HSE gives Ba3Sr4O7 in C2/m a magnetic moment of 0.0 μB per atom.

As measured, Li2ZrO3 (C2/c) has a smallest direct gap of 5.5 eV (powder, UV-vis diffuse reflectance) and a density of 4.15 g/cm³. HSE gives monoclinic Li2ZrO3 in C2/c a theoretical least direct gap of 5.60 eV, a density of 4.20 g/cm³ and an energy above competing phases of 9 meV/atom.

r²SCAN predicts that AgAl5S8 in F-43m has a volume of 19 Å³ per atom.

r2SCAN+rVV10 predicts that YSb3Se6(100) in P2_1/m has a surface energy of 0.3 J/m².

r²SCAN gives Hf5Te4 in I4/m a shear modulus of 37 GPa and a Young's modulus of 98 GPa.

r²SCAN predicts that NiAs-type scandium monotelluride has an energy given off on taking up H2 of 1.93 eV per molecule and a mass that the first step takes up as H2 of 0.15 %.

the RPA on formation and cohesion (on r2SCAN's orbitals) predicts that magnesium hexafluorostannate in R-3 has a cohesive energy by the RPA of 4.24 eV per atom.

r2SCAN+rVV10 predicts that the (311) surface of PbPo in Fm-3m has a surface energy of 0.4 J/m².

r²SCAN predicts that Y2Al in Pnma (no spin) has a bulk modulus of 57 GPa.

revTPSS gives CaNi2As2 in I4/mmm a formation energy of -0.7 eV per atom.

r2SCAN+rVV10 predicts that wurtzite mercury(II) sulfide has a magnetic moment of 0.0 μB per atom.

Experiment gives ZnTe (F-43m) a formation enthalpy of -117.57 kJ/mol. r2SCAN+rVV10 predicts that zinc telluride has a formation energy of -0.5 eV per atom.

HSE predicts that In5As3S3 in Pmm2 has a theoretical least direct gap of 1.00 eV.

HSE gives RbTe4 in P2_1/c a theoretical band gap of 0.9 eV.

r2SCAN+U predicts that SnV6O12 in P-1 has a largest atomic moment of 1.35 μB, a magnetisation of 0.42 T and a lead of parallel spins over the best other order of 3 meV per magnetic atom.

r²SCAN gives V8O in P4_2/mnm a density of 6.31 g/cm³, an energy above competing phases of -31 meV/atom, a cohesive energy of 5.01 eV/atom and a states at Fermi level of 0.80 per eV per atom.

r²SCAN predicts that Ir4ZnAl3 in Pmmm has a formation energy of -0.9 eV per atom.

r²SCAN predicts that ZrSb12O20 in I23 has a density of 6.16 g/cm³, an energy above competing phases of 126 meV/atom and a cohesive energy of 4.31 eV/atom.

HSE gives Bi8S3 in R-3m a theoretical band gap of 0.0 eV.

r²SCAN gives Fe4CoSi in P4/mmm a largest atomic moment of 2.94 μB, a magnetisation of 0.00 T, a size of the spin polarisation at Fermi level of 0.00 % and a lead of parallel spins over the best other order of -14 meV per magnetic atom.

G0W0@r2SCAN, before the exciton gives C7H2N2S2F3 in P-1 a theoretical band gap by G0W0, before the exciton of 2.99 eV.

r2SCAN+U predicts that the (311) surface of spinel MnFe2O4 in Fd-3m has a surface energy of 1.4 J/m².

HSE gives molybdenite (moly disulfide) in P6_3/mmc a theoretical least direct gap of 2.12 eV.

r²SCAN predicts that NaV3O7 in C2 has a theoretical band gap of 0.3 eV.

HSE gives ZnIn2GeN4 in I-42m a theoretical least direct gap of 1.54 eV and a theoretical band gap with spin-orbit coupling of 1.53 eV.

AFQMC on cohesion (against r2SCAN) gives rhombohedral barium metatitanate in R3m a correction by AFQMC to the cohesive energy of -0.10 eV per atom.

r²SCAN predicts that zinc fluorotitanate in Fm-3m has a bulk modulus of 96 GPa.

r2SCAN+U gives LaNiO2(O2) in P-1 a bulk modulus of 111 GPa.

r2SCAN+rVV10 gives Li2TeS3 in P2_1/c a volume of 20 Å³ per atom.

r2SCANh predicts that PbZrO4 in P2_12_12 has a volume of 13 Å³ per atom.

r²SCAN gives ZrCo2Si2 in I4/mmm a magnetic moment of 0.0 μB per atom.

r2SCAN+U predicts that Ga2VO4 in Imma has a theoretical band gap of 0.0 eV.